Calculated properties

SevenNet-0 (machine-learned potential) gives β-BaZn2As2 (space group I4/mmm) a volume of 23.6 Å³ per atom. In the lab, BaZn2As2 (Pnma) shows a volume of 23.19 Å³/atom (diffraction).
DFT-LDA predicts that ScVZn2 (space group P4/mmm) (collinear AFM, moments changing sign from one (100) plane to the next) has a net magnetic moment of 0.00 μB per atom.
GGA-PBE gives TiMoN2 (space group P-6) (-1% uniaxial strain along [11-20]) an energy relative to the unstrained cell of 1.169 meV/atom and a uniaxial stress, positive in tension of -3.451 GPa.
DFT-LDA predicts that B20 NiSi (space group P2_13) (under biaxial strain of +1.6% in the (001) plane) has a density of states within about 0.2 eV of the Fermi level of 0.331 states/eV per atom, an energy relative to the unstrained cell of 1.907 meV/atom and a mean in-plane stress, positive in tension of 1.651 GPa.
GGA-PBE predicts that PtSi (space group P2_13) has a density of states within about 0.2 eV of the Fermi level of 0.262 states/eV per atom.
GGA-PBE predicts that Ni4MnCu3 (space group I4/mmm) has a formation energy of 0.00 eV per atom.
GGA-PBE gives Mo2Cr (space group P-3m1) a density of states within about 0.2 eV of the Fermi level of 1.002 states/eV per atom.
PET-OMat-S (machine-learned potential) gives orthorhombic BiNbO4 (shear strain of +1.5% between the [100] and [010] directions) an energy relative to the unstrained cell of 0.259 meV/atom and a shear stress of 0.387 GPa.
GGA-PBEsol gives CaH2GeO4 (space group I-42d) a volume of 10.2 Å³ per atom.
GGA-PBEsol predicts that VMn2Tl (space group Fm-3m) (fixed VMn2Al cell) (remark: doubtful) has a density of states within about 0.2 eV of the Fermi level of 0.801 states/eV per atom, a mean Fermi velocity of 2.070 10⁵ m/s, a spin polarisation near the Fermi level of -72.81 %, a shear modulus (Hill average) of 79.55 GPa, a Young's modulus (Hill average) of 222.0 GPa and an elastic constant C11 of 402.2 GPa.
PBEsol+SOC predicts that Ni2AgAl (space group Fm-3m) has a calculated band gap of 0.00 eV.
GGA-PBEsol gives Mg8S5Se3 (space group P3m1) a static dielectric constant of 7.0.
CHGNet 0.3.0 (machine-learned potential) gives Ti8Al4CN3 (space group P-3m1) (under biaxial strain of -2% in the (0001) plane) an energy relative to the unstrained cell of 7.134 meV/atom and a mean in-plane stress, positive in tension of -4.811 GPa.
PBE+D3(BJ) predicts that 1T-NbTe2 (space group P-3m1) (remark: without LO-TO splitting) has a highest zone-center phonon frequency of 259 cm⁻¹. Experiment gives NbTe2 (monoclinic distorted 1T, C2/m) a highest zone-centre phonon of 254.1 cm⁻¹ (Raman spectroscopy).
PET-OMat-S (machine-learned potential) predicts that Ge3Si (space group P63mc) (remark: without LO-TO splitting) has a highest zone-center phonon frequency of 381 cm⁻¹.
LAK gives α-cristobalite GeO2 (space group P4_12_12) (under uniaxial strain of +1% in the [110] direction) (remark: doubtful: the cell may not be fully relaxed) a volume of 15.1 Å³ per atom. When unstrained GeO2 (P42/mnm) is measured, the volume is 9.26 Å³/atom (diffraction).